DFT results

PBE+SOC gives SnSi2Ge3 [P3m1, #156] (remark: doubtful: it includes the strain energy of another functional's geometry) a formation energy of 0.11 eV/atom. GGA-PBEsol predicts that Mo3Fe3AlGe [Pm, #6] (+0.8% biaxial strain in the (010) plane) has a net spin moment of 0.77 μB/atom. GGA-PBEsol predicts that CaHfS3 [P3m1] (on the lattice of SrHfS3) has a calculated Eg^dir of 1.417 eV. rev-vdW-DF2 predicts that InB2N3 [P63/mmc, #194] has a cell volume per atom of 12.3 A^3/atom. LDA gives GeSiO4 [C2, #5] (+1.6% biaxial strain in the (001) plane) a maximum distance from Si to its first-shell neighbors of 1.627 Å and a lattice strain perpendicular to the (001) planes of -0.190 %. PET-OMat-S (machine-learned potential) gives Ta2O5 [Pmmn, #59] (+2.25% biaxial strain in the (001) plane) (remark: without LO-TO splitting) an ω_max(Γ) of 886 cm^-1. MACE-MPA-0 (machine-learned potential) gives Li3TlTe3 [Pm-3m, #221] a VRH shear modulus G of 10.45 GPa, a Hill-averaged Young's modulus of 28.02 GPa, a stiffness matrix element C11 of 51.10 GPa, a stiffness matrix element C12 of 18.53 GPa and a stiffness matrix element C44 of 7.70 GPa. SCAN predicts that ScAgSTe [Pmm2, #25] has a calculated band gap of 0.22 eV. r²SCAN gives CaS3 [Pmm2, #25] (remark: doubtful: it includes the strain energy of another functional's geometry) a formation energy of -0.95 eV/atom. GGA-PBE gives HfSiN2O [P21, #4] a calculated Eg^dir of 3.726 eV. GGA-PBE gives BaMn2As2 [I4/mmm] (spins alternating (001) planes) a cell volume per atom of 20.5 A^3/atom. HSE06@PBE gives RbGa3 [I-4m2, #119] (+1.2% biaxial strain in the (100) plane) (remark: doubtful: the step to a band edge, which was taken from another method's bands, may not hold here) a calculated Eg^dir of 0.484 eV. LDA gives CdNiO2 [R-3m, #166] a net spin moment of 0.00 μB/atom. HSE06@PBE predicts that InGaO3 [R32, #155] (-1.5% biaxial strain in the (11-20) plane) has a calculated band gap of 2.98 eV. In experiments on unstrained InGaO3 (β-Ga2O3 type, C2/m), the band gap is 3.3 eV (approximate). WC predicts that a 2D sheet of ZnCl2 has an ionization potential (IP) of 7.65 eV. GW (G0W0 from PBE) predicts that LaYTe3 [P3m1, #156] has a calculated Eg^dir of 1.524 eV. WC gives LiIn3 [Pm-3m, #221] (remark: doubtful) a DOS within ~0.2 eV of EF of 0.451 states/eV per atom and a Fermi-surface average of vF of 10.52 10⁵ m/s. GGA-PBE predicts that Na5SrCaP3 [I-4m2, #119] has a formation energy of -0.55 eV/atom. PBE+D3(BJ) gives PbSnAs2 [R3m, #160] (at 4 GPa) a volume change of -12.11 %. GGA-PBE predicts that Ti2NbAlC2 [P3m1] (at 3 GPa) has an a of 3.091 Å, a lattice constant c of 18.59 Å, a calculated density of 5.175 g/cm3, a mean nearest-neighbour distance of 2.241 Å, a shortest bond length from Al to its first coordination sphere of 2.846 Å and a maximum distance from Al to its first-shell neighbors of 3.091 Å. GGA-PBEsol predicts that SnSiO3 [Pm-3m, #221] (remark: without LO-TO splitting) has an ω_max(Γ) of 593 cm^-1. revPBE predicts that wolframite NiWO4 has a cell volume per atom of 11.2 A^3/atom. Experiment gives it a volume of 10.65 Å³/atom (diffraction). LDA predicts that WMo [Cmmm, #65] has a DOS within ~0.2 eV of EF of 0.544 states/eV per atom. GGA-PBEsol gives Cd2Al3GaS8 [C2, #5] (+1.5% biaxial strain in the (010) plane) a calculated band gap of 2.51 eV. r²SCAN gives rhombohedral KNbO3 an ε(0) of 33.4. In experiments on KNbO3 (Amm2), the static permittivity is 1000 (component relevant to r42). GGA-PBE gives beta-Ge3N4 [P63/m, #176] (+3% biaxial strain in the (0001) plane) a calculated band gap of 1.07 eV. LDA predicts that Mo [Im-3m] has a cell volume per atom of 15.0 A^3/atom. When it is measured, the volume is 15.59 Å³/atom (diffraction). rev-vdW-DF2 predicts that WTaSe4 [P-6m2, #187] has a calculated density of 8.829 g/cm3, a mean nearest-neighbour distance of 2.575 Å, an a of 3.376 Å, a lattice constant c of 12.97 Å and a mean Ta-site bond distance (CN = 6) of 2.591 Å. Experimentally, W0.50Ta0.50Se2 (alloy, CdCl2 type, R-3m) has a density of 8.999 g/cm³ (powder, X-ray density). LDA predicts that B6NSb5 [P3m1, #156] has a calculated density of 5.978 g/cm3, a mean nearest-neighbour distance of 2.087 Å, an a of 3.577 Å, a lattice constant c of 17.24 Å and a mean N-site bond distance (CN = 4) of 1.966 Å. HSE06@PBE predicts that SiGe3O8 [C2, #5] (-2.4% biaxial strain in the (010) plane, other dimensions held) has a calculated band gap of 5.52 eV. PBE+D3 predicts that BiAsN2F2 [C2/c, #15] has a calculated Eg^dir of 2.211 eV. GGA-PBEsol predicts that SrCaMg4Sb4 [P2/m] has a polycrystalline transverse sound velocity of 2.571 km s⁻¹ and a θD^el of 277.0 K.